crystal	symmetry	system	measured	functional	remark	result
NbS2	-	sheet	-	PET-OMat-S (machine-learned potential)	without LO-TO splitting	highest zone-center phonon frequency 374 cm⁻¹
lanthanum oxyiodide (LaOI)	P4/nmm, tetragonal	-	band gap 4.82 eV (powder, diffuse reflectance)	r²SCAN	-	computed smallest direct gap 4.338 eV
ordered InTe$_{0.25}$Se$_{0.5}$S$_{0.25}$	-	sheet	-	PBE+D3(BJ)	doubtful	ionization potential 5.91 eV
HfV$_{5}$CN$_{5}$	P3m1, trigonal	biaxially strained by -1.2% in the (0001) plane	-	LAK	-	computed band gap 0.00 eV
TaVS$_{5}$	I4mm, tetragonal	-	-	PBE	-	density of states within about 0.2 eV of the Fermi level 0.575 states/eV per atom
CuPdNiGa	F$\bar{4}$3m, cubic	at a pressure of 10 GPa	-	PBE	-	computed band gap 0.00 eV
ordered Sn$_{0.5}$Si$_{0.5}$O$_{2}$	C222$_{1}$, orthorhombic	biaxially strained by +1% in the (001) plane	-	PBEsol	-	volume 16.4 Å³ per atom
MgZnSnO$_{4}$	Imma, orthorhombic	biaxially strained by +3% in the (001) plane	-	PBEsol	-	energy relative to the unstrained cell 10.38 meV/atom; mean in-plane stress, positive in tension 4.687 GPa
MnRhLi$_{2}$	Fm$\bar{3}$m, cubic	at a pressure of 3 GPa	-	PBE	-	net magnetic moment 1.13 μB per atom
Zr3NbN4	P-6m2	-	-	PBE	-	density of states within about 0.2 eV of the Fermi level 0.387 states/eV per atom
CdZnSnO4	Pmma	+1.6% biaxial strain in the (001) plane	-	vdW-DF-cx	-	energy relative to the unstrained cell 3.893 meV/atom; mean in-plane stress, positive in tension 2.834 GPa
ordered AlTe$_{0.5}$Se$_{0.25}$S$_{0.25}$	Pm, monoclinic	-	-	PBE+D3(BJ)	-	bulk modulus 28 GPa